DFT results

Calculations on SnGeF2I2 (R-3m) with r2SCAN+rVV10 yield a computed band gap of 1.19 eV. Calculations on Cd3Mn2Te5 (R-3m, rhombohedral) (spin-restricted) with RPBE yield a density of states within about 0.4 eV of the Fermi level of 0.904 states/eV per atom and an energy relative to the ferromagnetic start of 1573 meV per Mn atom. With DFT-PBEsol, we obtain for MnCoP (Pnma) (-1% biaxial strain in the (100) plane) a density of states within about 0.4 eV of the Fermi level of 0.524 states/eV per atom, a spin polarisation near the Fermi level of -12.13 %, a largest spin moment on one atom of 2.466 μB, an energy relative to the unstrained cell of 2.918 meV/atom and a mean in-plane stress, positive in tension of -4.419 GPa. Calculations on Ca2MnNiO5 (Ima2, orthorhombic) with PBE+U yield a lattice constant a of 14.97 Å, a lattice constant b of 5.509 Å and a lattice constant c of 5.320 Å. Measurements on CrAsO4 (phase not stated) find a formation enthalpy of -1062.1 kJ/mol (298.15 K). Calculations on CrAsO4 (I-4, tetragonal) with DFT-r2SCAN yield a formation energy of -1.49 eV per atom. Calculations on TaRuIrCo (Pmmm, orthorhombic) with MACE-MPA-0 (machine-learned potential) yield a volume of 14.1 Å³ per atom. Calculations on TiWO5 (Cc) (+0.8% biaxial strain in the (100) plane) with DFT-PBE yield a volume of 11.9 Å³ per atom. Measurements on Li3Sb (P63/mmc) find a volume of 19.88 Å³/atom (diffraction). With rSCAN, we obtain for hexagonal Li3Sb (P63/mmc) a volume of 19.9 Å³ per atom. Calculations on Cu2ZnSnO4 (P-3m1, trigonal) (at 4 gigapascals) with DFT (LDA) yield a lattice constant a of 3.155 Å, a lattice constant c of 11.34 Å, a density of 6.370 g/cm³, a mean distance to the nearest neighbour of 1.855 Å, a shortest distance from Sn to its first shell of neighbours of 2.139 Å and a longest distance from Sn to its first shell of neighbours of 2.139 Å. With DFT-PBEsol, we obtain for Ca5OS4 (I4/mmm, tetragonal) a volume of 20.9 Å³ per atom. Experimentally, CuBr (F-43m) has a volume of 23.03 Å³/atom (diffraction). Calculations on gamma-CuBr (F-43m) (started as I-4m2) with DFT (LDA) yield a volume of 20.8 Å³ per atom. Calculations on MoAl2 (I41/amd, tetragonal) ((001) in-plane biaxial strain of -1%) with PET-OMAD-S (machine-learned potential) yield a volume of 14.7 Å³ per atom. Calculations on Pb6SSe3Te2 (P3m1, trigonal) with DFT-PBEsol yield a formation energy of -0.48 eV per atom. Calculations on PdNiSn2 (Pmc21, orthorhombic) with DFT-PBEsol yield a longest distance from Sn to its first shell of neighbours of 2.885 Å. Calculations on Na6O2ClI (P4/mmm) with DFT-PBE yield a formation energy of -1.38 eV per atom. With B3LYP, we obtain for RuSe2 (Pnnm) a computed smallest direct gap of 2.317 eV. When unstrained AlSb (zincblende, F-43m) is measured, the smallest direct gap is 2.39 eV (0 K). With HSE06@PBE, we obtain for wurtzite AlSb ([11-20], [0001] shear strain component = +3%) a computed smallest direct gap of 1.468 eV. Calculations on ZB InP (under uniaxial strain of -1% in the [110] direction) with DFT-PBE yield an energy relative to the unstrained cell of 0.701 meV/atom and a uniaxial stress, positive in tension of -0.847 GPa. Calculations on NiCdZn2O4 (Cm, monoclinic) with SevenNet-l3i5 (machine-learned potential) (remark: without LO-TO splitting) yield a highest zone-center phonon frequency of 484 cm⁻¹. Calculations on Hf3SnO8 (Pmm2, orthorhombic) (under uniaxial strain of +1% in the [100] direction) with DFT-PBE yield a longest distance from Hf to its first shell of neighbours of 2.081 Å and a mean transverse strain of -0.375 %. Calculations on a nanosheet of ordered WS0.5Se1.5 (uniaxial ΔL/L0 = +1.6% along the in-plane direction orthogonal to a shortest lattice vector) with DFT (LDA) (remark: doubtful) yield an electron affinity of 4.22 eV. Calculations on SrFe4Pb2 (I4/mcm, tetragonal) with DFT-PBE yield a volume of 20.1 Å³ per atom. In the lab, K2MnF4 (I4/mmm) shows an ordered moment of 4.54 μB (K2NiF4 type, single crystal, for Mn, 4.2 K, neutron scattering). Calculations on K2MnF4 (I4/mmm) with DFT-PBEsol yield a largest spin moment on one atom of 4.067 μB. With PET-OMAD-S (machine-learned potential), we obtain for Zr4CSb4 (I4/mmm, tetragonal) a volume of 29.9 Å³ per atom.